When intermetallic LaPd2Ga(10-10) surface (space group P6_3/mmc) (11.4 Å thick film) is calculated with DFT (r2SCAN), the surface energy is 1.43 J/m².

When a sheet of Ge2Bi2Se5 is calculated with SCAN, the ionization energy is 5.62 eV.

We ran DFT (r2SCAN) on B substituting for Ga (site 1 of 4) in InGa4AlP6 (space group C2) (1 in 12) and found that its lattice constant a is 5.488 Å, its lattice constant b is 16.36 Å, its lattice constant c is 5.498 Å, its mean distance from the doped site to its 4 nearest neighbours is 2.070 Å and its change in volume per atom is -2.756 %.

When beta-barium hexafluorozirconate(110) surface (12.6 Å thick film) is calculated with r2SCAN+D3(BJ)-ATM, the surface energy is 0.46 J/m².

We ran hybrid DFT (HSE06) on an In dopant on a Sn site (In_{Sn}) in intermetallic La9ScSn2 (space group P4/mmm) (1 out of 4) (remark: doubtful: it includes the strain energy of another functional's geometry) and found that its substitution energy is 0.58 eV.

When Hg substituting for Ag in Rb2AgFeF6 (space group Fm-3m) (1 in 4) is calculated with B1WC (remark: not the ground state; doubtful), the calculated widest gap near the Fermi level is 0.878 eV and the net spin moment of the cell is 19 μB.

We ran PET-OMat-S (machine-learned potential) on substitutional Y (Y_{Ir}) in fcc iridium (space group Fm-3m) (1 out of 27) and found that its substitution energy is -0.19 eV.

When FeB-type HfSi (space group Pnma) is calculated with optB88-vdW, the density of states within about 0.4 eV of the Fermi level is 0.277 states/eV per atom.

When intermetallic BaCuSn(100) surface (space group P4/nmm) (7.0 Å thick film) is calculated with DFT-LDA (remark: doubtful: it includes the strain energy of another functional's geometry), the surface energy is 0.90 J/m².

We ran PET-OMat-S (machine-learned potential) on a Sc dopant on a Sr site (Sc_{Sr}) in intermetallic SrCa3Mg (space group Pm-3m) (1 out of 6) and found that its substitution energy is 0.43 eV.

When the sodium calcium bismuth oxide Na3Ca2BiO6 (space group Fddd) is calculated with DFT (r2SCAN), the lattice constant a is 6.698 Å, the lattice constant b is 9.605 Å and the lattice constant c is 19.97 Å. In experiments on it, a = 6.704, b = 9.625, c = 19.947 Å (294 K, diffraction, on the paper's own axes).

We ran DFT (PBEsol) on the (110) surface plane of cesium thallium ruthenium fluoride Cs2TlRuF6 (space group Fm-3m) (6.5 Å thick film) and found that its largest spin moment on one atom is 0.665 μB.

We ran MACE-MPA-0 (machine-learned potential) on Cr2SbTe6(11-20) surface (space group P-31m) (10.5 Å thick film) (remark: not the ground state) and found that its surface energy is 0.41 J/m².

We ran DFT (PBEsol) on ordered CuTe0.5Se1.5 (space group Cc) (remark: doubtful: the gap is so narrow that the bands may be inverted) and found that its hole mass (harmonic mean over directions) is 0.564 m_e.

We ran DFT (PBEsol) on a neutral Ag vacancy (site 3 of 3) in NiAg3In6 (space group P3m1) (30-atom cell) and found that its density of states within about 0.4 eV of the Fermi level is 0.352 states/eV per atom.

We ran SevenNet-0 (machine-learned potential) on a neutral Sn antisite on the Si site (Sn_{Si}) (next to 2 C and 2 Ge) in ordered Sn0.5Si3.5Ge3C (space group Imm2) (vs. pure elements, 32 atoms/cell) (remark: doubtful: it relaxed to a cell whose proportions differ from the given one's by over 8%) and found that its formation energy is 0.09 eV.